DFT results

## Ga2SeTe (P-6m2)
HSE06+D3 results
remark: without LO-TO splitting
top optical phonon: 300 cm⁻¹

## K2NbO6Ru (Fm-3m)
MACE-MPA-0 (machine-learned potential) results
remark: without LO-TO splitting
top optical phonon: 788 cm⁻¹

## CoTaW2 (Fm-3m)
GGA-PBEsol results
remark: not the ground state; without LO-TO splitting
top optical phonon: 207 cm⁻¹

## Ag2CaS2 (P-3m1)
GGA-PBEsol results
remark: without LO-TO splitting
top optical phonon: 259 cm⁻¹

## Al23V4 (P63/mmc)
GGA-PBEsol results
remark: without LO-TO splitting
top optical phonon: 420 cm⁻¹

## Fe4PtCo3 (C2/m)
SevenNet-0 (machine-learned potential) results
remark: without LO-TO splitting
top optical phonon: 230 cm⁻¹

## CdHg4Te5 (I-4)
Stillinger-Weber (force field) results
remark: without LO-TO splitting
top optical phonon: 186 cm⁻¹
measured: Hg0.8Cd0.2Te (alloy, F-43m): highest zone-centre phonon = 151.5 cm⁻¹ (film, 300 K, far-infrared reflectivity)

## As8Pb3SiZn4 (C2)
PET-OMAD-S (machine-learned potential) results
remark: without LO-TO splitting
top optical phonon: 365 cm⁻¹

## AlMoNb2 (Fm-3m)
HSE results
remark: without LO-TO splitting
top optical phonon: 327 cm⁻¹

## Lu3IrO6 (R-3)
MACE-MPA-0 (machine-learned potential) results
remark: without LO-TO splitting
top optical phonon: 571 cm⁻¹

## BaRu2SbP (I4mm)
GGA-PBEsol results
remark: without LO-TO splitting
top optical phonon: 368 cm⁻¹

## Hg5MgS2Te4 (P3m1)
GGA-PBEsol results
remark: without LO-TO splitting
top optical phonon: 270 cm⁻¹

## Mg2O6SrU (R-3)
MACE-MPA-0 (machine-learned potential) results
remark: without LO-TO splitting
top optical phonon: 697 cm⁻¹

## Ag2Li2O4Rh (C2/m)
SevenNet-l3i5 (machine-learned potential) results
remark: without LO-TO splitting
top optical phonon: 609 cm⁻¹

## AgPdSn6 (P-1)
PET-OMat-S (machine-learned potential) results
remark: without LO-TO splitting
top optical phonon: 166 cm⁻¹

## AlCFe2Ni (P4/mmm)
GGA-PBEsol results
remark: without LO-TO splitting
top optical phonon: 722 cm⁻¹

## CuLu3Se7Sn (P63)
MACE-MPA-0 (machine-learned potential) results
remark: doubtful; without LO-TO splitting
top optical phonon: 244 cm⁻¹

## Zn2MoO4 (C2/c)
MACE-MPA-0 (machine-learned potential) results
remark: without LO-TO splitting
top optical phonon: 814 cm⁻¹

## As2CaO8Ti (C2/m)
MACE-MPA-0 (machine-learned potential) results
remark: without LO-TO splitting
top optical phonon: 892 cm⁻¹

## V3W5 (Cmmm)
MACE-MPA-0 (machine-learned potential) results
remark: without LO-TO splitting
top optical phonon: 282 cm⁻¹

## Mo6Ta5W (Immm)
GGA-PBEsol results
remark: without LO-TO splitting
top optical phonon: 250 cm⁻¹

## AgAuTi2 (I4/mmm)
MACE-MPA-0 (machine-learned potential) results
remark: without LO-TO splitting
top optical phonon: 220 cm⁻¹

## CaAu2 (P6/mmm)
PET-OMat-S (machine-learned potential) results
remark: without LO-TO splitting
top optical phonon: 130 cm⁻¹

## InNi3 (I4/mmm)
PET-OMat-S (machine-learned potential) results
remark: without LO-TO splitting
top optical phonon: 251 cm⁻¹